PBE gives CaMn$_2$TiO$_6$ [R3, no. 146] a net spin moment of 0.00 Bohr magnetons per atom.
r2SCAN gives TlCr$_4$VS$_8$ [Cm, no. 8] a net spin moment of 0.14 Bohr magnetons per atom.
r2SCAN+rVV10 predicts that Na$_2$HgO$_2$ [I4/mmm, no. 139] has an E$_f$ of -1.23 eV per atom.
r2SCAN gives LiTlS [P4/nmm, no. 129] an E$_f$ of -0.94 eV per atom.
an independent-particle absorption spectrum (r2SCAN, shifted to HSE06's gap) gives ordered Ge$_{0.5}$Si$_{0.5}$P [R3m, no. 160] (gap: HSE06, wavelength: 589, thickness: 500) a calculated blueshift of the optical absorption onset from the electronic band gap of 1.55 eV, a variation of the optical absorption onset with polarisation of 0.04 eV, an optical absorption coefficient α at 589 nm of 0.00 per μm and a photovoltaic efficiency limit for an absorber thickness of 500 nm of 3.0 %.
PBE predicts that La2HfN2S2 [I4/mmm] has an E$_f$ of -1.88 eV per atom.
r2SCAN gives TiV2H6 [I4/mmm] a volume per atom of 6.4 Å^3/atom.
r2SCAN gives CuBe$_4$Al [P6$_3$mc, no. 186] a bulk modulus of 132 GPa.
r2SCAN+rVV10 gives PtAs$_2$ [Pa-3, no. 205] a bulk modulus of 159 GPa. Experiment gives it a bulk modulus of 224 GPa (cubic pyrite, powder, synchrotron X-ray diffraction in diamond anvil cell).
r2SCAN linear response, Monte Carlo predicts that Sr$_2$NiO$_2$Br$_2$ [I4/mmm, no. 139] has a T_N (linear response) of 167 K.
r2SCAN+rVV10 gives perovskite CaFeO$_3$ [Pnma, no. 62] an E$_f$ of -2.34 eV per atom.
r2SCAN predicts that KSn$_2$Te$_3$ [P-3m1, no. 164] has a net spin moment of 0.00 Bohr magnetons per atom.
r2SCAN+U+rVV10 gives RbMoCl$_3$ [C2/c, no. 15] an E$_f$ of -1.52 eV per atom.
PBE gives BaYFe$_2$O$_5$ [P4/mmm, no. 123] a volume per atom of 12.9 Å^3/atom. Measurements on BaYFe2O5 (P4/mmm) find a volume of 12.94 Å³/atom (diffraction).
r2SCAN+rVV10 gives hexagonal perovskite RbNiCl$_3$ a volume per atom of 23.9 Å^3/atom. Experiment gives it a volume of 24.74 Å³/atom (diffraction).
r2SCANh gives K$_3$NaSn$_2$O$_6$ [C2/m, no. 12] an E$_f$ of -1.83 eV per atom.
PBE predicts that ordered Cs$_{0.75}$K$_{0.25}$Ag [Pm-3m, no. 221] has a net spin moment of 0.00 Bohr magnetons per atom.
PBE predicts that Ag$_2$SrZrO$_4$ [C2/m, no. 12] has a volumetric mass density of 5.55 g/cm^3, a formation energy with respect to competing phases of 61 meV per atom and an atomization energy per atom of 5.20 eV per atom.
r2SCAN predicts that CsK$_2$Cd$_3$P$_3$ [P6$_3$/mcm, no. 193] has a net spin moment of 0.00 Bohr magnetons per atom.
r2SCAN gives Hf2NbN2 [I4/mmm] a bulk modulus of 239 GPa.
r2SCAN predicts that Pd5CdSe [P4/mmm] has a volume per atom of 16.4 Å^3/atom.
r2SCAN+rVV10 gives N$_2$O$_4$ [P2$_1$/c, no. 14] an E$_f$ of -0.23 eV per atom.
r2SCAN gives Sc$_2$RhSi$_2$ [C2/c, no. 15] a net spin moment of 0.00 Bohr magnetons per atom.
r2SCAN+U gives RbCoO$_2$ [P4$_1$2$_1$2, no. 92] a calculated band gap of 1.76 eV.
r2SCAN predicts that NbRhIr [Pnma, no. 62] (no spin) has an E$_f$ of -0.57 eV per atom.
r2SCAN predicts that KMnOF2 [I4/mcm] has a current spin polarization along the optimal direction of 0.0 %, a max. AM spin splitting of 0.00 eV, a mean altermagnetic spin-splitting energy ⟨ΔE⟩ of 0.000 eV and an altermagnetic (AM) stabilisation energy ΔE = min(E$_{non}$-AM) − min(E$_{AM}$) of -32.9 meV per magnetic atom.
r2SCAN+rVV10 predicts that TiSeI [P3m1] (remark: the magnetic order is undecided) has a maximum magnetic moment on an individual atom of 0.81 μB, a net magnetization of 0.15 T, an absolute DOS spin polarization at E$_F$ of 100 % and a FM stabilisation energy against the most favourable competing order of 4 meV per magnetic atom.
r2SCAN+rVV10 gives Li$_2$Ge$_2$O$_5$ [Ccc2, no. 37] an E$_f$ of -2.03 eV per atom.
HSEsol gives KLiS [P4/nmm] a net spin moment of 0.00 Bohr magnetons per atom.
r2SCAN predicts that RbGa$_3$ [I-4m2, no. 119] has a volume per atom of 24.7 Å^3/atom.
G0W0 with spin-orbit coupling gives cubic perovskite RbHgF$_3$ a calculated band gap of 3.34 eV.
r2SCAN gives TiTaN [P31m, no. 157] a volumetric mass density of 10.59 g/cm^3, a formation energy with respect to competing phases of 39 meV per atom, an atomization energy per atom of 7.08 eV per atom and a D(E$_F$) of 0.33 per eV per atom.